DFT results

- Ni2Te3O8 (space group C2/c, no. 15): r²SCAN net spin moment 0.00 Bohr magnetons per atom
- ilmenite cadmium metastannate (space group R-3, no. 148): r²SCAN ρ 7.12 g cm⁻³, energy above the convex hull of competing phases 0 meV/atom, crystal binding energy relative to isolated atoms 4.18 eV per atom; vs measured: CdSnO3 (perovskite type, Pnma): density 7.615 g/cm³ (X-ray cell volume)
- scheelite-type yttrium arsenate: HSE calculated minimum vertical gap between the valence and conduction bands 6.22 eV, ρ 5.42 g cm⁻³, energy above the convex hull of competing phases 20 meV/atom; vs measured: YAsO4 (chernovite, I41/amd): density 4.866 g/cm³ (single crystal, calculated from X-ray cell)
- trinickel silicide (space group I4/mmm, no. 139), (114) surface, no spin: r²SCAN vacuum work function 4.90 eV
- CeRu2Ge2 (space group I4/mmm, no. 139): r²SCAN atomic volume 18.2 Å^3/atom
- ZrNbO4F (space group P222_1, no. 17): r²SCAN energy of the self-trapped electron level below the conduction band edge 1.57 eV, self-trapping energy E_ST for electrons 0.63 eV, self-trapping energy E_ST of an electron polaron on a metal or metalloid atom 0.63 eV
- La3Si (space group P4_2/n, no. 86): GGA-PBEsol net spin moment 0.00 Bohr magnetons per atom
- RhBe16Sn15As32 (space group P2), (100) surface: r²SCAN (remark: may be polar) surface energy γ 0.99 J/m²
- MgAl2Te4 (space group I-4, no. 82): HSE calculated minimum vertical gap between the valence and conduction bands 2.99 eV, calculated band gap including spin-orbit coupling 2.66 eV
- Sr2Ti3O8 (space group C2/m, no. 12), Hg substituting for Ti (Hg_Ti): the study of a defect (r2SCAN, against HSE06's band edges, with one trapped carrier's self-interaction removed) mid-gap defect formation energy in the most favourable chemical-potential limit 2.06 eV
- ilmenite-type LiNbO3 (space group R-3): derived from HSE06, and from the study of self-trapping (r2SCAN, with the carrier's self-interaction removed), with any spin-orbit correction calculated band gap (including any spin-orbit correction) minus the self-trapped hole level depth 3.34 eV
- Pb7ZnGa16Te16Se16 (space group P1): GGA-PBEsol modulus of elasticity in shear 16 GPa, E-modulus 41 GPa
- Cd3ZnSe4 (space group P-43m, no. 215), neutral Cd vacancy (V_Cd), Cd-rich: r2SCAN+rVV10 energy of formation 3.63 eV
- Au2TlSb2 (space group C2/m, no. 12), (20-1) surface, slab: large: r2SCAN+rVV10 ΔE_S* (functional used in this run) -0.25 eV
- thallium magnesium chloride (space group Pnma, no. 62): r2SCAN+rVV10 atomic volume 24.1 Å^3/atom
- K2TaNiSe4 (space group C2/c, no. 15), (201) surface: r2SCAN+rVV10 (remark: perhaps lowered by a distortion) surface energy γ 0.26 J/m²
- Ag8Cd15Al8IrO32 (space group I-4, no. 82): r²SCAN compression modulus 91 GPa
- Rb3Nb(O2)4 (space group I-42m): GLLB-SC calculated difference between the direct and fundamental band gaps (GLLB-SC) 0.12 eV
- SrGaTaO5 (space group C2/c, no. 15): r²SCAN atomic volume 13.6 Å^3/atom
- AuInSe2 (space group C2/m): r2SCAN+rVV10 net spin moment 0.00 Bohr magnetons per atom
- B2 YIn (space group Pm-3m, no. 221), (110) surface: r²SCAN (remark: on (110), next to In and Y) E_FS(H2 dissociation, adjacent fragments, r²SCAN) -1.13 eV
- zirconium triselenide (space group P2_1/m, no. 11): r2SCAN+rVV10 atomic volume 24.1 Å^3/atom; vs measured: volume 23.74 Å³/atom (diffraction)
- Hg2CdSe3 (space group Cc): HSE calculated E_g 0.37 eV
- LiScSiO4 (space group Pnma, no. 62): TASK calculated TASK band gap indirectness (E_dir − E_g) 0.00 eV
- KMgP (space group P4/nmm, no. 129): r²SCAN atomic volume 24.9 Å^3/atom
- Zr6AlAs2 (space group P-62m, no. 189): r²SCAN ρ 6.56 g cm⁻³, energy above the convex hull of competing phases 31 meV/atom, crystal binding energy relative to isolated atoms 5.66 eV per atom, density of states at the Fermi energy 0.26 per eV per atom
- Ba3PdCd3 (space group Imm2, no. 44): r²SCAN compression modulus 25 GPa
- Ca2BN (space group Cmcm, no. 63): r²SCAN net spin moment 0.00 Bohr magnetons per atom
- LuY15Ag16Se32 (space group P1), (1-11) surface: r²SCAN surface energy γ 0.57 J/m²
- ScIr7 (space group Fm-3m, no. 225): r²SCAN calculated E_g 0.00 eV
- ZrCu4Ag (space group F-43m, no. 216): RPBE (remark: −1.53 eV on another face) RPBE E_ad(OH) -0.91 eV
- YRhCd2 (space group Cmcm, no. 63), (010) surface: r²SCAN surface energy γ 1.03 J/m²